Calculated properties

When Ag₂AlAsS₄ in P1 (under biaxial strain of +0.8% in the (001) plane) is calculated with GGA-PBEsol, the maximum first-shell bond length around sulfur is 2.656 Å and the out-of-plane strain normal to (001) is -0.892 %. We ran SOGGA11 on Hf4TaNbC6 in C2/m and found that its E_f is -1.19 eV atom⁻¹. When ordered Ga₀.₅Al₀.₅P₀.₇₅Sb₀.₂₅ in P3m1 is calculated with AM05, the calculated energy band gap is 0.00 eV. When Ir₃Zn in P4/mmm is calculated with GGA-PBEsol, the volume is 13.9 Å³ per atom. We ran PET-MAD-S 1.6 (machine-learned potential) on Ga₃AlNP₃ in Pmm2 (remark: without LO-TO splitting) and found that its highest-frequency Γ mode without LO–TO splitting is 527 1/cm. When SnGe in Pmna (+2% uniaxial strain along [010], other dimensions held) is calculated with r²SCAN, the DOS within ~0.2 eV of EF is 0.075 states/eV per atom, the strain energy per atom is 3.535 meV/atom and the σ_uniaxial (tensile > 0) is 1.907 GPa. When Sc₄SiSe₃ in I4/mmm (+2% uniaxial strain parallel to [100]) is calculated with HSE, the DOS within ~0.2 eV of EF is 0.328 states/eV per atom, the strain energy per atom is 4.745 meV/atom and the σ_uniaxial (tensile > 0) is 3.611 GPa. When LiAg₃TiSe₄ in P-43m is calculated with r2SCAN+D3(BJ)-ATM, the E_f is -0.69 eV atom⁻¹. We ran r²SCAN on LiCaBr₃ in R3c and found that its highest Γ-point phonon frequency of the simulation cell is 257.3 1/cm. We ran GGA-PBEsol on face-centered cubic Pt (under biaxial strain of +2.25% in the (111) plane) and found that its DOS within ~0.2 eV of EF is 1.729 states/eV per atom, its mean magnitude of the group velocity on the Fermi surface is 4.318 10⁵ m/s, its isotropically averaged Drude plasma energy is 8.862 eV, its ωp (basal plane) is 8.517 eV, its ωp ∥ c is 9.516 eV and its direction-averaged resistivity scaling figure of merit (ρ0λ) is 3.620 10⁻¹⁶ Ω m². Measurements on unstrained Pt (Fm-3m) find a plasma energy of 6.6 eV (300 K, infrared Drude fit) and a plasma energy of 5.15 eV (Drude fit by eye to infrared optical constants). We ran MACE-MPA-0 (machine-learned potential) on RhNiMg2 in P4/mmm (remark: without LO-TO splitting) and found that its highest-frequency Γ mode without LO–TO splitting is 298 1/cm. When AuCNS in R3m is calculated with HSE, the volume is 22.0 Å³ per atom. We ran r²SCAN on CsBaCO₃F in P-6m2 (remark: doubtful) and found that its directionally averaged hole effective mass (harmonic mean) is 4.894 mₑ. When Lu₃AlC in Pm-3m (lattice parameters set to Y₃AlC values) is calculated with GGA-PBEsol, the frequency of the lowest Γ-point optical mode (negative values denote imaginary frequencies) is 78.69 1/cm. We ran GGA-PBEsol on PtAg₂Cu₃ in P2/m and found that its DOS within ~0.2 eV of EF is 0.319 states/eV per atom, its VRH shear modulus G is 51.85 GPa, its Young's modulus (Voigt–Reuss–Hill average) is 140.8 GPa, its Poisson's ratio (Hill) is 0.358, its longitudinal acoustic velocity (polycrystalline average) is 4.396 km s⁻¹ and its vt (polycrystal) is 2.068 km s⁻¹. When ordered Ge₀.₂₅Si₀.₇₅C in P-4m2 is calculated with N12-SX, the calculated energy band gap is 2.19 eV. When BeMg₃Te₃S in Cm is calculated with r²SCAN, the avg. NN distance at the Mg site (4 neighbors) is 2.712 Å. We ran HSE on MoN in P6₃/mmc (under biaxial strain of +2.4% in the (10-10) plane) and found that its volume is 10.1 Å³ per atom. In experiments on unstrained MoN (P63mc), the volume is 10.01 Å³/atom (diffraction). When BaCaNiSbO₆ in F-43m is calculated with PET-OMAD-S (machine-learned potential), the volume is 12.2 Å³ per atom. We ran SevenNet-l3i5 (machine-learned potential) on SrZrAs₂O₈ in C2/m and found that its VRH shear modulus G is 31.76 GPa, its Young's modulus (Voigt–Reuss–Hill average) is 79.32 GPa, its Poisson's ratio (Hill) is 0.248, its longitudinal acoustic velocity (polycrystalline average) is 4.878 km s⁻¹, its vt (polycrystal) is 2.822 km s⁻¹ and its Debye temperature (elastic) is 371.3 K. When HfRu₂Ga in P4/mmm is calculated with optB88-vdW, the E_f is -0.61 eV atom⁻¹. When Pd₇Ga in Fm-3m is calculated with SOGGA, the calculated energy band gap is 0.00 eV. When BaClBr in P4/nmm (lattice parameters set to SrClBr values) is calculated with r²SCAN, the mean NN distance is 3.103 Å and the avg. NN distance at the Ba site (8 neighbors) is 3.122 Å. When rhombohedral LaGaO3 in R-3c (+3.6% biaxial strain in the (0001) plane) is calculated with r²SCAN, the calculated lowest direct band-gap energy E_dir is 3.700 eV. When unstrained LaGaO3 (Pnma) is measured, the band gap is 4.4 eV. We ran rev-vdW-DF2 on Cs₂PtCl₂Br₂ in Pmm2 (under biaxial strain of -3% in the (001) plane) and found that its strain energy per atom is 5.950 meV/atom and its average of the two in-plane principal stresses (tension taken as positive) is -0.849 GPa. When Mg₂CdSe₂Te in Cmc2₁ is calculated with GGA-PBEsol, the E_f is -0.90 eV atom⁻¹. We ran GGA-PBEsol on In3SbP2As2 in Amm2 and found that its DOS within ~0.2 eV of EF is 0.280 states/eV per atom. When TaWMoP₃ in R3 is calculated with DFT-LDA, the calculated energy band gap is 0.00 eV. We ran PET-OMAD-S+D3(BJ) (machine-learned potential) on YAgZrS₄ in Imma (remark: without LO-TO splitting) and found that its highest-frequency Γ mode without LO–TO splitting is 357 1/cm. We ran r2SCAN+D3(BJ)-ATM on ordered Si₀.₅Ge₁.₅N₂O in P1 and found that its E_f is -0.94 eV atom⁻¹. We ran r²SCAN on La₂Ni₂GeAs in P-6m2 and found that its E_f is -0.97 eV atom⁻¹. When Pd5AuAg2 in P2/m is calculated with GGA-PBEsol, the compression modulus is 177 GPa.